With DD-r2SCANH with spin-orbit coupling, we obtain for LaLuO2Br2 [Pmma] a DD-r2SCANH minimum direct gap minus fundamental gap of 0.00 eV.
Calculations on deuterium in iridium containing 220 ppm rhodium at 440 °C with our DFT code (LDA) yield a migration energy Em of 0.476 eV, a binding energy of the trap of 0.140 eV, a log10 of the apparent Sieverts constant in mol m⁻³ Pa^(−1/2) of -5.22 and a log₁₀ of the permeability Φ in mol/(m·s·Pa^0.5) of -15.43.
Calculations on the (110) facet of Rb3ScAs2 [Ibam] with r2SCAN+rVV10 yield a specific surface energy of 0.36 J/m2.
With PBEsol, we obtain for the Ti–Si(110) contact with 1 ML of BeTe inserted at the interface a work of separation per unit area of 1.46 J/m2.
With r2SCAN+rVV10, we obtain for the (001) facet of HfSnS3 [Pnma] an ionization energy of 5.70 eV.
Calculations on TiW2B4 [Pmma] with r2SCAN yield a calculated density of 11.40 g/cm³, an energy relative to competing phases of 6 meV atom⁻¹, a cohesive energy of the solid of 7.17 eV per atom and a DOS at EF of 0.28 per eV per atom.
Calculations on the (001) surface of Ir4Cd2B3 [Imm2] with r2SCAN+rVV10 yield a specific surface energy of 1.01 J/m2.
Calculations on PbV2O6 [C2/m] with r2SCAN+rVV10 yield an E_form of -2.33 eV per atom. When PbV2O6 (Pnma) is measured, the formation enthalpy is -1842 kJ/mol, or -2.121 eV/atom (room-temperature solution calorimetry).
Calculations on vacancy (CN = 4 site) neighboring Nb and Mg (Y2O3 host, Δμ(O) = −4 eV) with VASP (PBEsol, Makov-Payne) yield a thermodynamic trap depth for the first electron of 2.11 eV, a first-electron relaxation energy of 1.02 eV, an effective correlation energy U of 0.530 eV and a binding energy of 0.848 eV.
Calculations on Li4IrRe3O8F16 [Pmm2] with r2SCAN+rVV10 yield an E_form of -2.27 eV per atom.
With PBE, we obtain for H2N–Si–CH2–Si(O)(O)–F dimers at +1.5% strain an E_strain + E_steric of 0.50 eV per dimer and an ionisation energy I of 4.52 eV.
With r2SCAN+rVV10, we obtain for the (001) facet of Pd2Pb2Ge [I4/mmm] a workfunction of 4.07 eV.